When SnHgZr2 in P4/mmm, #123 is calculated with rSCAN, the computed bandgap is 0.00 eV.

We ran PBEsol on CdCaBaSb2 in Cmc21, #36 (+1% uniaxial strain along [100]) and found that its atomic volume is 32.1 Å^3/atom.

We ran HSE12s+SOC on Os3Cr in Pmmn, #59 and found that its computed bandgap is 0.00 eV.

We ran r²SCAN on MoWSc2 in P4mm, #99 and found that its mean density of states in a window of roughly ±0.2 eV centred on EF is 0.715 states/eV per atom and its average vF is 3.411 10⁵ m/s.

When wolfram in I4/mmm, #139 is calculated with PET-MAD-S 1.6 (machine-learned potential), the atomic volume is 16.3 Å^3/atom. Measurements on W (Im-3m) find a volume of 15.85 Å³/atom (298 K, diffraction).

We ran LDA on In2GaAlP4 in R3m (+1.6% biaxial strain in the (0001) plane) and found that its hole effective mass mh* harmonically averaged over directions is 0.179 m₀.

When NiPtCoFe in Pmmm, #47 (+1% biaxial strain in the (001) plane) is calculated with r²SCAN, the net magnetization is 1.49 μ_B/atom. Experimentally, unstrained NiPtCoFe (alloy, Fm-3m) has a saturation moment per atom of 1.452 μB (50 K, isothermal magnetization).

We ran LDA on NiCo2Fe5 in Cmm2, #35 and found that its net magnetization is 1.96 μ_B/atom.

We ran r²SCAN on Mg2RbCsSbP in P-3m1, #164 and found that its E_f is -0.57 eV per atom.

When GaIn2Mg3Ba3 in P-62m, #189 (+3% biaxial strain in the (11-20) plane, other dimensions held) is calculated with r²SCAN, the computed bandgap is 0.00 eV.

We ran EAM (force field) on Cu4Pt5Mo in P4/mmm, #123 and found that its lowest q = 0 optical phonon frequency ν_opt (minus sign if imaginary) is 36.22 cm⁻¹.

We ran r²SCAN on Li2O in Pnma (at 4 GPa) (remark: doubtful: two programs disagree under PBEsol) and found that its CBM effective mass is 0.98 m₀.

We ran OFR2 on BaBiO3 in Pm-3m and found that its reflectivity R(λ = 589 nm) is 6.367 %, its refractive index n (λ = 589 nm) is 1.647, its extinction coefficient at 589 nm is 0.173, its refractive index n (λ = 193 nm) is 2.282 and its extinction coefficient at 193 nm is 1.275.

When TiLi2Ag2S4 in I-42m, #121 (+2% uniaxial strain along [001]) is calculated with HSE06, the unit-cell parameter a is 5.880 Å, the cell parameter along the c axis is 11.16 Å, the density ρ is 3.491 g/cm³, the mean nearest-neighbour (NN) spacing is 2.370 Å, the distance from titanium to the closest atom in its first coordination shell is 2.258 Å and the distance from titanium to the furthest atom in its first coordination sphere is 2.258 Å.

When Zn2Ba4PNAs2 in Pm, #6 (-0.5% biaxial strain in the (001) plane) is calculated with GW (G₀W₀@HSE06), the computed Eg^dir is 1.317 eV.

When HfCoSi in Pnma (+2.4% biaxial strain in the (001) plane) is calculated with HSE06, the computed bandgap is 0.00 eV.

When TlFeRuTa in F-43m, #216 is calculated with N12, the E_f is 0.10 eV per atom.

When Cr2Hf3C2N3 in I4mm, #107 is calculated with PBEsol, the E_f is -1.02 eV per atom.

We ran PBEsol on GaAu3 in R3, #146 and found that its atomic volume is 17.0 Å^3/atom.

We ran r²SCAN on TiPbAs2O8 in C2/m, #12 (+3% biaxial strain in the (010) plane) and found that its atomic volume is 14.7 Å^3/atom.

We ran HSE06 on NbCrSr2O6 in C2/m, #12 (spins alternating (001) planes) and found that its computed bandgap is 3.73 eV. When NbCrSr2O6 (Fm-3m) is measured, the band gap is 2.36 eV (diffuse reflectance).

When Mo2Y5Se12 in C2/m, #12 is calculated with r²SCAN, the E_f is -1.51 eV per atom.

When Ag2LaGeSb in P4/nmm, #129 is calculated with PBEsol, the lowest q = 0 optical phonon frequency ν_opt (minus sign if imaginary) is -60.28 cm⁻¹.

When PS2 in C2 (on the lattice of AsS2) is calculated with vdW-DF3-opt1, the computed bandgap is 1.69 eV.